Computed values

pseudowollastonite-type O3SiSr by B3LYP => calculated E_gap 6.6 eV
alpha-MoO3, based on the r²SCAN-rVV10 crystal structure by HSE06 hybrid DFT (remark: it relaxed far from the starting structure) => calculated E_gap 3.3 eV; vs experimental value: band gap = 3.2 eV (orthorhombic alpha-MoO3)
BiS2Tl [R-3m, No. 166], based on the r²SCAN-rVV10 crystal structure by LC-ωPBE => calculated E_gap 4.7 eV; vs experimental value: band gap = 0.4 eV
antifluorite K2Se, based on the r²SCAN-rVV10 crystal structure by mTASK => calculated E_gap 5.9 eV